DFT results

At the DFT (r2SCAN) level, CSi3 (space group C2/m) shows a mean atomic volume of 15.0 Å3/atom.
At the DFT-PBEsol level, ordered PtGe₀.₅Si₀.₅ (space group #31) shows a mean atomic volume of 15.5 Å3/atom.
At the DFT (r2SCAN) level, Sn₂GaAg₉ (space group #164) shows a mean atomic volume of 18.3 Å3/atom.
At the GFN1-xTB (tight binding) level, Al₃P₂As (space group #8) shows a mean atomic volume of 21.4 Å3/atom.
According to PET-OMat-S+D3(BJ) (machine-learned potential), CsBSe₃ (space group #14) has a mean atomic volume of 28.4 Å3/atom. When CsBSe3 (P21/c) is measured, the volume is 28.56 Å³/atom (diffraction).
According to DFT (LDA), Zn₄MgCdSe₆ (space group #156) has a mean atomic volume of 23.0 Å3/atom.
At the MACE-MPA-0 (machine-learned potential) level, ordered Mg₀.₅Zn₀.₅Te (space group #31) shows a mean atomic volume of 32.3 Å3/atom.
According to MACE-MPA-0+D3(BJ) (machine-learned potential), NaCl-type barium selenide has a mean atomic volume of 35.9 Å3/atom. In the lab, it shows a volume of 35.94 Å³/atom (diffraction).
According to optB88-vdW, Cs₄As₃Cl₃ (space group #8) has a mean atomic volume of 40.4 Å3/atom.
According to DFT-PBEsol, Os₂ThSi₂ (space group #139) has a mean atomic volume of 17.1 Å3/atom.
According to DFT (LDA), SnNi (space group #62) has a mean atomic volume of 15.8 Å3/atom. Experiment gives SnNi (P63/mmc) a volume of 18.18 Å³/atom (diffraction).
According to DFT-PBE, AlInSe₃ (space group #155) has a mean atomic volume of 23.8 Å3/atom.
According to DFT-PBEsol, Cu₂Ti (space group #63) has a mean atomic volume of 12.9 Å3/atom.
At the optB88-vdW level, IrTe₂ (iridium ditelluride) (space group #12) shows a mean atomic volume of 25.6 Å3/atom. Experiment gives IrTe2 (C2) a volume of 23.77 Å³/atom (100 K, diffraction).
At the DFT (r2SCAN) level, ordered Al₀.₅Ga₀.₅P (space group #115) shows a mean atomic volume of 20.4 Å3/atom.
According to DFT-PBE, CsHSO4 (space group P21/c) has a mean atomic volume of 17.9 Å3/atom. In experiments on it, the volume is 16.34 Å³/atom (diffraction).
At the DFT-PBE level, VMnN₂ (space group #166) shows a mean atomic volume of 8.7 Å3/atom.
At the DFT-PBEsol level, Na₃VO₄ (sodium orthovanadate) (space group #121) shows a mean atomic volume of 14.8 Å3/atom.
According to PET-MAD-S 1.6+D3(BJ) (machine-learned potential), ZnMgGeSiN₄ (space group #1) has a mean atomic volume of 10.9 Å3/atom.
At the DFT (LDA) level, Sn3SiGe4 (space group P-43m) shows a mean atomic volume of 25.8 Å3/atom.
According to PET-MAD-S 1.6 (machine-learned potential), PdAg₂H₂ (space group #139) has a mean atomic volume of 11.6 Å3/atom.
At the CHGNet 0.3.0+D3(BJ) (machine-learned potential) level, MoSSe (space group #186) shows a mean atomic volume of 18.4 Å3/atom.
According to PBE+D3(BJ), GeSSe (space group #156) has a mean atomic volume of 20.7 Å3/atom.
According to MACE-MPA-0 (machine-learned potential), ZrHfGe₂O₈ (space group #82) has a mean atomic volume of 10.7 Å3/atom.